{"formula": "hexagonal Nb2CSi", "sg": "P-6m2, No. 187", "case": "on the lattice of W2CSi", "xc": "PBEsol", "DOS within ~0.2 eV of EF [states/eV per atom]": 0.529, "average band velocity magnitude at EF [10⁵ m/s]": 2.953, "direction-averaged Drude plasma frequency [eV]": 3.520, "in-plane Drude plasma frequency [eV]": 3.821, "intraband plasma energy for polarisation parallel to the c axis [eV]": 2.821, "ρ0λ averaged over transport directions [10⁻¹⁶ Ω m²]": 14.54}
{"formula": "cubic boron antimonide", "xc": "PET-MAD-S 1.6 (machine-learned potential)", "volume per atom [Å3/atom]": 18}
{"formula": "half-Heusler ZrCoAs", "xc": "PBEsol", "remark": "without LO-TO splitting", "highest phonon wavenumber at q = 0 (without LO–TO splitting) [cm⁻¹]": 258}
{"formula": "tetragonal LaNi2B2C (lanthanum nickel borocarbide)", "sg": "I4/mmm, No. 139", "xc": "PET-OMAD-S (machine-learned potential)", "remark": "without LO-TO splitting", "highest phonon wavenumber at q = 0 (without LO–TO splitting) [cm⁻¹]": 1231}
{"formula": "ZrNiGe half-Heusler", "xc": "PBEsol", "C44 [GPa]": 85.48, "νH": 0.262, "polycrystalline longitudinal sound velocity [km s⁻¹]": 5.972, "aggregate shear-wave velocity VS [km s⁻¹]": 3.393, "θD from elastic constants [K]": 441.7}
{"formula": "CuAu-ordered GaAlAs2", "sg": "P-4m2, No. 115", "xc": "PBE", "calculated lowest direct band-gap energy E_dir [eV]": 0.812}
{"formula": "α-rhombohedral elemental boron", "case": "-3% biaxial strain in the (0001) plane, other dimensions held", "xc": "PBEsol", "remark": "doubtful", "electron band mass [mₑ]": 1.05, "measured": "unstrained B (β-rhombohedral, R-3m): electron mass 4.5 m_e"}
{"formula": "cubic Nb (columbium)", "sg": "Im-3m, No. 229", "case": "at 4 GPa", "xc": "vdW-DF-cx", "DOS within ~0.2 eV of EF [states/eV per atom]": 1.509, "average band velocity magnitude at EF [10⁵ m/s]": 5.695}
{"formula": "tetragonal LaAgPb2", "sg": "P4/nmm, No. 129", "case": "on the lattice of LaAgSb2", "xc": "optB88-vdW", "DOS within ~0.2 eV of EF [states/eV per atom]": 0.578}
{"formula": "trigonal TiSiC2", "sg": "P3m1, No. 156", "case": "-2% uniaxial strain along [0001]", "xc": "LDA", "hole conductivity effective mass (directional harmonic mean) [mₑ]": 0.295, "strain energy [meV atom⁻¹]": 1.454, "stress along the uniaxial loading direction (positive for tension) [GPa]": -1.888}
{"formula": "cubic InAl3As4", "sg": "P-43m, No. 215", "xc": "PET-MAD-S 1.6 (machine-learned potential)", "volume per atom [Å3/atom]": 24}
{"formula": "Mg3ZnO4", "sg": "I4/mmm", "case": "+3.6% biaxial strain in the (001) plane", "xc": "PBEsol", "Hill shear modulus [GPa]": 92.90, "Young's modulus E in the Hill approximation [GPa]": 226.0, "C11 [GPa]": 181.7, "C12 [GPa]": 75.44, "C13 [GPa]": 104.6}
{"formula": "tetragonal TaRhCo2", "sg": "P4/mmm, No. 123", "xc": "PET-OMat-S (machine-learned potential)", "remark": "without LO-TO splitting", "highest phonon wavenumber at q = 0 (without LO–TO splitting) [cm⁻¹]": 246}
{"formula": "rock-salt NaCl", "case": "-1.5% biaxial strain in the (001) plane", "xc": "r2SCAN", "remark": "without LO-TO splitting", "highest phonon wavenumber at q = 0 (without LO–TO splitting) [cm⁻¹]": 202, "measured": "NaCl (Fm-3m): highest zone-centre phonon 164 cm⁻¹ (film, far-infrared transmission)"}
{"formula": "β-LiAl", "sg": "Fd-3m", "case": "+3% uniaxial strain along [111]", "xc": "PW91", "DOS within ~0.2 eV of EF [states/eV per atom]": 0.174, "average band velocity magnitude at EF [10⁵ m/s]": 5.775, "direction-averaged Drude plasma frequency [eV]": 3.067, "intraband plasma energy for polarisation parallel to the c axis [eV]": 3.538, "ρ0λ averaged over transport directions [10⁻¹⁶ Ω m²]": 34.95, "ρλ figure of merit for basal-plane transport [10⁻¹⁶ Ω m²]": 43.38}
{"formula": "hexagonal RbO", "sg": "P63/mmc, No. 194", "xc": "SCAN", "calculated energy gap [eV]": 2.7}